[DFT-r2SCAN] Pd8Zn2As (Immm): theoretical band gap Eg = 0.00 eV
[DFT-PBEsol] Ta₄Co₅IrAl₆ (#42): theoretical band gap Eg = 0.00 eV
[vdW-DF-C09] Hf₃Ni₄Ge₂Si₂ (#71): theoretical band gap Eg = 0.00 eV
[DFT-HSE06] SrIn₂SnO₆ (#148), (11-20) facet, 5.5 Å film: theoretical band gap Eg = 3.35 eV
[DFT-HSE06] Sr2CdTeO6 (C2/m), (010) surface, 8.6 Å film: theoretical band gap Eg = 2.86 eV; vs experiment: bulk Sr2CdTeO6 (P21/c): band gap = 3.8 eV (powder, diffuse reflectance)
[DFT-HSE06] BaRh₂Ga₅ (#12): theoretical band gap Eg = 0.00 eV
[DFT-r2SCAN] La₂CuPd₅Al (#8): theoretical band gap Eg = 0.00 eV
[DFT-HSE06] AuCu₂Zn, (100) thin film, about 8 Å thick, with Ag for the outermost Au: theoretical band gap Eg = 0.00 eV
[DSH] Cs₂RbI₃Br₆ (#12): theoretical band gap Eg = 3.98 eV
[DFT-r2SCAN] YTi₂Ir₂, (100) thin film, about 8 Å thick (on the ordered crystal's own axes), with Pt for the outermost Ir: theoretical band gap Eg = 0.00 eV
[WC] InAl₄PSb₄ (#82), (100) facet, 9.6 Å film: theoretical band gap Eg = 0.54 eV
[DFT-r2SCAN] Ta₂CrWN₂ (#99): theoretical band gap Eg = 0.00 eV
[MS2] MoVPt₂Se₈ (#3) (remark: doubtful): theoretical band gap Eg = 0.00 eV
[r²SCAN+D3(BJ)] Ca₂Ga₃Al (#8), (010) facet, 6.7 Å film: theoretical band gap Eg = 0.00 eV
[DFT-HSE06] BaNiCu₂ (#166), (11-20) facet, 8.3 Å film: theoretical band gap Eg = 0.00 eV
[optB88-vdW] BiAsSe₃ (#160), 2D sheet, 2 layers: theoretical band gap Eg = 0.46 eV